Calculated properties

PBEsol predicts that LaYTi2O6 (space group P4/mmm) (at 9 GPa) has an atomic volume of 11.2 Å3/atom. PET-OMat-S (machine-learned potential) predicts that LiZrTa (space group #194) (remark: without LO-TO splitting) has a top zone-centre optical mode of 423 1/cm. PET-OMat-S (machine-learned potential) gives VPdSi (space group #189) (remark: not the ground state) a minimum optical phonon frequency ω_min at the Γ point (imaginary modes negative) of 98.08 1/cm. LDA predicts that LiBa2LaTi4O12 (space group I4/mmm) has a minimum optical phonon frequency ω_min at the Γ point (imaginary modes negative) of -200.8 1/cm. PET-MAD-S 1.6 (machine-learned potential) gives w-BAs an enthalpy of formation of -0.08 eV/atom. GFN1-xTB (tight binding) predicts that W4S7Se (space group P3m1) (-1% biaxial strain in the (0001) plane) has a harmonic average of the effective mass of holes over crystal directions of 0.814 m_e, an elastic strain energy of 2.575 meV/atom and a direction-averaged in-plane stress σip (positive for tension) of -2.440 GPa. r2SCAN predicts that KScSn2O6 (space group #38) (under 16 GPa) has an atomic volume of 12.1 Å3/atom. PET-OMAD-S (machine-learned potential) predicts that InGa2Al2Sb5 (space group Cm) (remark: without LO-TO splitting) has a top zone-centre optical mode of 310 1/cm. HSE06@PBE predicts that BaSnO3 (space group #74) (under uniaxial strain of -1.6% in the [001] direction) has a calculated Eg of 2.65 eV. When unstrained BaSnO3 (perovskite, Pm-3m) is measured, the band gap is 3.0 eV (approximate). SevenNet-l3i5 (machine-learned potential) gives Ti3Nb3Al2C4 (space group #156) a G_VRH of 86.61 GPa, an E_Hill of 224.0 GPa, a C11 of 316.9 GPa, a C12 of 127.8 GPa, a C13 of 116.1 GPa and a C33 of 274.8 GPa. PBEsol gives β-SiC (biaxially strained by +1% in the (111) plane) a minimum optical phonon frequency ω_min at the Γ point (imaginary modes negative) of 768.7 1/cm, an ε∞ (isotropic average) of 7.093, a static refractive index n(0) averaged over directions of 2.663 and a birefringence (ne − no) of -0.017. Experiment gives unstrained SiC (3C, F-43m) an electronic permittivity of 6.52 (300 K). Experiment gives unstrained SiC (cubic, F-43m) a refractive index of 2.65 (at 589 nm). Experiment gives unstrained SiC (α (4H or 6H)) a size of the birefringence of 0.043 (single crystal, at 589 nm). revPBE predicts that δ-TiN has an atomic volume of 9.7 Å3/atom. Experimentally, it has a volume of 9.49 Å³/atom (diffraction). PBEsol gives BiFeO3 (space group #160) (under 4 GPa) a lattice parameter a of 5.365 Å, a lattice parameter c of 6.748 Å, a density of 9.264 g/cm^3, an average nearest-neighbor distance of 1.974 Å, a shortest center-to-vertex distance in the Bi coordination polyhedron of 2.290 Å and a maximum first-shell Bi–neighbour separation r_max of 2.290 Å. In the lab, BiFeO3 (rhombohedral R3c) at ambient pressure shows a density of 8.33 g/cm³ (powder, X-ray density, XRD Rietveld). PBE0@PBE predicts that LiC (space group #71) (biaxially strained by -0.75% in the (100) plane) has a calculated Eg of 5.40 eV. PET-MAD-S 1.6 (machine-learned potential) gives Ti2HfVSi8 (space group #21) an atomic volume of 14.0 Å3/atom. PBE gives orthorhombic ZnSiN2 an electron effective mass m* of 0.37 m_e. PBEsol gives TlPbI3 (space group Pm-3m) a calculated Eg (direct) of 1.342 eV. Measurements on TlPbI3 (Cmcm) find an optical gap of 2.17 eV (at an unstated temperature, by optical absorption, on a single crystal). PBEsol predicts that ordered Ge0.4Si0.6 (space group #12) (biaxially strained by +1% in the (001) plane) has an atomic volume of 21.5 Å3/atom. LDA predicts that 2H-CuInO2 (space group #194) has a harmonic average of the effective mass of holes over crystal directions of 2.612 m_e. PBEsol gives In2TaVO8 (space group Amm2) (-1.2% uniaxial strain along [010]) a maximum first-shell Ta–neighbour separation r_max of 1.894 Å and a mean lateral strain ε_lat of 0.566 %. PBEsol predicts that layered LiNiO2 (space group #166) (biaxially strained by +1.5% in the (0001) plane) has a calculated Eg of 0.00 eV. In the lab, unstrained LiNiO2 (R-3m) shows a band gap of 0.4 eV (powder). PBE predicts that ScMn5Sn2C2 (space group #139) has a net spin moment of 1.54 μ_B/atom. r2SCAN predicts that GaAlNSb (space group #156) has an atomic volume of 19.1 Å3/atom. PBE gives Zn2SSe (space group P3m1) (+4.5% uniaxial strain along [11-20]) an atomic volume of 22.2 Å3/atom. SCAN gives Hf3CN2 (space group P21/m) (remark: doubtful: it includes the strain energy of another functional's geometry) an enthalpy of formation of -1.74 eV/atom. PBE gives HfNbO4 (space group #115) (+2% biaxial strain in (001), no Poisson relaxation) an average nearest-neighbor distance of 2.069 Å, a shortest center-to-vertex distance in the O coordination polyhedron of 2.061 Å and a maximum first-shell O–neighbour separation r_max of 2.078 Å. PBE+D3(BJ) predicts that Ga2AlP2Sb (space group #156) has an atomic volume of 23.0 Å3/atom. r2SCAN predicts that AgCu2Sn (space group #6) (under uniaxial strain of +2.4% in the [001] direction) has an atomic volume of 15.9 Å3/atom. PBEsol predicts that ordered Sn0.5Ge0.5 (space group #186) (under 0.5 GPa) has a total density of states (TDOS) at EF of 0.025 states/eV per atom. PBE predicts that NaVS2 (space group #164) has a net spin moment of 0.50 μ_B/atom. LDA predicts that α-Fe has a net spin moment of 2.17 μ_B/atom. Experimentally, it has a saturation moment per atom of 2.2 μB (bcc). PBE+D3(BJ) gives Mo4S3Se5 (space group Pm) (+1% uniaxial strain along [100], other dimensions held) (remark: doubtful) an electron effective mass m* of 0.58 m_e.